Ag2TaNb5O16 (P1) by hybrid DFT (HSE06) -> calculated min. direct gap 3.280 eV
B3GaAlSb5 (R3m) by DFT (r2SCAN) (remark: without LO-TO splitting) -> highest optical phonon frequency at Γ 576 1/cm
CaZnSi (calcium zinc silicide) (P63/mmc, No. 194) by MS-PBEl -> DOS near EF (about ±0.2 eV) 0.214 states/eV per atom
Mg2SeTe (R-3m), +1% uniaxial strain along [1-100] by hybrid DFT (HSE06) -> calculated energy band gap 1.12 eV
ordered Cd0.5Zn0.5CuO2 (P-42m, No. 111) by MS-B86bl -> maximum spin magnetic moment on a single atom 0.641 Bohr magnetons
CaGe4O9 (C2, No. 5), (010)-plane biaxial strain: +1% by PBE0-1/3 -> calculated energy band gap 6.70 eV
intermetallic RuNi3Al4 (Im-3m, No. 229) by PET-OMat-S (machine-learned potential) -> bulk modulus 171 GPa
MgSe (magnesium selenide) (P42/mnm, No. 136) by DFT (r2SCAN) (remark: without LO-TO splitting) -> highest optical phonon frequency at Γ 316 1/cm
KYIn2Br6 (potassium yttrium indium bromide) (R3, No. 146) by PET-OMat-S (machine-learned potential) -> atomic volume 39.9 Å³ per atom
AlSb (F-43m), at 3 GPa by MS-PBEl -> atomic volume 28.6 Å³ per atom; vs lab value: AlSb (F-43m) at ambient pressure: volume 28.86 Å³/atom (diffraction)
HP1-silicon disulfide, under uniaxial strain of +0.8% in the [010] direction by rVV10 -> lowest q = 0 optical phonon frequency ν_opt (minus sign if imaginary) 80.27 1/cm
intermetallic Sr2AgGa (Amm2, No. 38) by DFT (r2SCAN) -> formation energy per atom -0.34 eV atom⁻¹
Ba3Sc4O9 (barium scandium oxide) (R-3, No. 148) by DFT (r2SCAN) -> ρ 5.304 g/cm³, average nearest-neighbor distance 2.193 Å, cell parameter a 5.788 Å
intermetallic Ca4Zn (I4/mmm, No. 139) by PET-OMAD-S (machine-learned potential) -> bulk modulus 22 GPa
intermetallic Ru4PtNi (Cmmm, No. 65) by DFT (r2SCAN) (remark: without LO-TO splitting) -> highest optical phonon frequency at Γ 254 1/cm
ZnAl2B6 (zinc aluminum boride) (P6/mmm, No. 191) by DFT-PBEsol -> resistivity ρ at 300 K 3.7 μΩ-cm